Calculated properties

AgHfNbC in P2/m / DFT (r2SCAN) / density of states within about 0.2 eV of the Fermi level 0.274 states/eV per atom / shear modulus (Hill average) 89.16 GPa / Young's modulus (Hill average) 222.9 GPa / Poisson's ratio (Hill average) 0.250 / longitudinal speed of sound in a polycrystal 5.121 km/s / transverse speed of sound in a polycrystal 2.955 km/s
Li4OBr2 in I4/mmm, +2% biaxial strain in the (110) plane / AM05 (remark: doubtful) / hole mass (harmonic mean over directions) 2.328 m_e
beta-Zn2V2O7 in C2/m, +3.6% shear strain between [010] and [100] / optB88-vdW / hole mass (harmonic mean over directions) 1.948 m_e
Ge5CdSe4Te2 in Pmm2 / rMS-RPBEl / density of states within about 0.4 eV of the Fermi level 0.353 states/eV per atom
LiTiRhPb intermetallic in F-43m, using the LiZrRhPb cell parameters / hybrid DFT (HSE06) / Poisson's ratio (Hill average) 0.339 / longitudinal speed of sound in a polycrystal 3.878 km/s / transverse speed of sound in a polycrystal 1.915 km/s / elastic Debye temperature 248.4 K
Mg₂TeCl₂ in P-3m1 / HSE06+D3(BJ) / calculated smallest direct gap 2.344 eV / hole mass (harmonic mean over directions) 0.353 m_e
V4CrMn in P4/mmm, +2.4% biaxial strain in the (100) plane / DFT (r2SCAN) / volume 12.7 Å³ per atom
InScGe₂O₇ in C2/m, C2 site ordering, fraction of unlike pairs = 67% / DFT (LDA) / calculated band gap 2.89 eV
Hf₂CrSi₂ (hafnium chromium silicide) in C2/m, ferromagnetic (010) planes stacked antiferromagnetically / DFT-PBEsol / volume 15.8 Å³ per atom
TiPt₂Se₆ (titanium platinum selenide) in C2/m / DFT (LDA) / calculated smallest direct gap 0.319 eV
NiCu₃Al₈ intermetallic in C222, at a pressure of 12 GPa / WC / volume 13.2 Å³ per atom
NbCu₂Al intermetallic in P4/mmm / DFT (r2SCAN) (remark: without LO-TO splitting) / top optical phonon 298 cm⁻¹
In₅NSb₄ in R3m / PET-OMat-S (machine-learned potential) (remark: without LO-TO splitting) / top optical phonon 462 cm⁻¹
TiS₂ (titanium sulfide) in R-3m, at a pressure of 1 GPa / rev-vdW-DF2 / volume 19.9 Å³ per atom [experimental value: TiS2 (C2/m) at ambient pressure: volume 39.12 Å³/atom (diffraction)]
LiLa₂CuO₂S₂ in P-4m2 / DFT-PBEsol (remark: doubtful) / mean electron mass 0.52 electron masses
ZrTeS₄ in P2/m / MS0 / calculated band gap 1.20 eV
AgZnGaS₃ (silver zinc gallium sulfide) in Cm / DFT (r2SCAN) / mean electron mass 0.19 electron masses
Ga2Al3P5 in Cm, -0.75% uniaxial strain along [100] / DFT-PBEsol / volume 20.2 Å³ per atom
C₁₂H₈AuN₅O₃ in C2 / r2SCAN+D3(BJ) (remark: doubtful) / hole mass (harmonic mean over directions) 2.171 m_e
AgInCdSiSe₄ in I-4 / DFT-PBEsol / lowest optical phonon at the zone centre (negative if imaginary) 14.91 cm⁻¹
Mg₅HgSSe₅ in R3 / PET-OMAD-S (machine-learned potential) / energy of formation -1.07 eV per atom
Fe₃NiS₆ (iron nickel sulfide) in R-3 / DFT-PBEsol / net moment 0.28 μB per atom
W₃Se₄Te₂ in P3m1, at a pressure of 3 GPa / r2SCAN+D3(BJ) / volume 21.5 Å³ per atom
Fe₂Si (iron silicide) in P-62m / DFT (LDA) / density of states within about 0.2 eV of the Fermi level 0.727 states/eV per atom / spin polarisation near the Fermi level -55.52 % / largest spin moment on one atom 2.215 μB
Ti₂Al₃Ir₃ intermetallic in R-3m / PET-OMat-S (machine-learned potential) / lowest optical phonon at the zone centre (negative if imaginary) 79.71 cm⁻¹
Cd₄HgZnSe₆ (cadmium mercury zinc selenide) in P3m1 / DFT-PBEsol (remark: doubtful: the gap is so narrow that the bands may be crossed or inverted) / calculated band gap 0.14 eV
Cr₄Mn₃Ru intermetallic in Pmmm / DFT (LDA) (remark: doubtful: it includes the strain energy of another functional's geometry) / energy of formation 0.13 eV per atom
W₂Co₃PtNi₂ intermetallic in Pmm2 / DFT-PBEsol / bulk modulus 293 GPa
MnFe₂PdPt₂ intermetallic in P4mm / r2SCAN-L (remark: not the ground state) / net moment 1.85 μB per atom
KLa₂NbO₆ (potassium lanthanum niobium oxide) in R3 / WC / energy of formation -3.05 eV per atom
Mn₄Fe₃Ni intermetallic in I4/mmm / HSE12s / calculated band gap 0.00 eV
SbPS in P4/nmm / HSE06+D3(BJ) / volume 18.6 Å³ per atom